Simulation summary

AuPtEu2 [Fm-3m] (+1.2% equibiaxial strain in (001)) was studied in DFT (PBEsol), where its density equals 12.53 g/cm³, its mean distance to the nearest neighbour equals 3.106 Å, its shortest distance from Au to its first shell of neighbours equals 3.106 Å, its longest distance from Au to its first shell of neighbours equals 3.106 Å and its strain normal to the (001) plane equals -1.454 %.
elpasolite InNaCs2Cl6 (+1.6% equibiaxial strain in (001)) was studied in DFT (PBEsol), where its density equals 3.458 g/cm³, its mean distance to the nearest neighbour equals 2.779 Å, its shortest distance from Cl to its first shell of neighbours equals 2.506 Å, its longest distance from Cl to its first shell of neighbours equals 2.802 Å and its strain normal to the (001) plane equals -0.782 %.
Within DFT (PBEsol), SrHfO3 [P4mm] is found to have a density of 7.515 g/cm³, a mean distance to the nearest neighbour of 2.176 Å, a lattice constant a of 4.102 Å, a lattice constant c of 4.125 Å and a mean distance from the Hf site to its 6 nearest neighbours of 2.057 Å. Experimentally, SrHfO3 (perovskite) has a density of 7.74 g/cm³ (from unit-cell volume).
Within DFT (PBEsol), Ni3SeO6 [R3] is found to have a density of 6.079 g/cm³, a mean distance to the nearest neighbour of 1.924 Å, a lattice constant a of 4.951 Å, a lattice constant c of 13.55 Å and a mean distance from the Se site to its 6 nearest neighbours of 1.927 Å.
HfSSe [P3m1] was studied in PBE+D3(BJ), where its density equals 7.010 g/cm³, its mean distance to the nearest neighbour equals 2.579 Å, its lattice constant a equals 3.656 Å, its lattice constant c equals 5.925 Å and its mean distance from the Hf site to its 6 nearest neighbours equals 2.601 Å.
Co3Pd2MoSi3 [Amm2] was studied in DFT (PBEsol), where its density equals 8.523 g/cm³, its mean distance to the nearest neighbour equals 2.333 Å, its lattice constant a equals 3.667 Å, its lattice constant b equals 10.34 Å, its lattice constant c equals 5.857 Å and its mean distance from the Mo site to its 15 nearest neighbours equals 2.779 Å.
elpasolite ScKRb2F6 [Fm-3m] was studied in r2SCAN meta-GGA, where its density equals 3.330 g/cm³, its mean distance to the nearest neighbour equals 2.302 Å, its lattice constant a equals 9.029 Å and its mean distance from the Sc site to its 6 nearest neighbours equals 2.017 Å. Measurements on it find a = 9.019 Å (300 K, diffraction).
TiGe [F-43m] was studied in r2SCAN meta-GGA, where its density equals 4.053 g/cm³, its mean distance to the nearest neighbour equals 2.522 Å, its lattice constant a equals 5.823 Å and its mean distance from the Ti site to its 4 nearest neighbours equals 2.522 Å. When TiGe (orthorhombic, Pmm2) is measured, the density is 5.86 g/cm³.
Zn2SSe [R-3m] was studied in DFT-LDA, where its density equals 6.047 g/cm³, its mean distance to the nearest neighbour equals 2.530 Å, its lattice constant a equals 3.594 Å, its lattice constant c equals 17.80 Å and its mean distance from the Zn site to its 6 nearest neighbours equals 2.552 Å.
RuHfN2 [P-6m2] was studied in DFT (PBE), where its density equals 11.53 g/cm³, its mean distance to the nearest neighbour equals 2.228 Å, its lattice constant a equals 3.130 Å, its lattice constant c equals 5.221 Å and its mean distance from the Ru site to its 6 nearest neighbours equals 2.227 Å.
InB2N3 [Cmcm] was studied in r²SCAN+rVV10, where its density equals 4.847 g/cm³, its mean distance to the nearest neighbour equals 1.545 Å, its lattice constant a equals 2.713 Å, its lattice constant b equals 15.54 Å, its lattice constant c equals 5.798 Å and its mean distance from the In site to its 3 nearest neighbours equals 2.030 Å.
Al2ScLaO6 [P4/mmm] was studied in DFT (PBE), where its density equals 5.318 g/cm³, its mean distance to the nearest neighbour equals 2.003 Å, its lattice constant a equals 3.737 Å, its lattice constant c equals 7.464 Å and its mean distance from the Sc site to its 12 nearest neighbours equals 2.602 Å.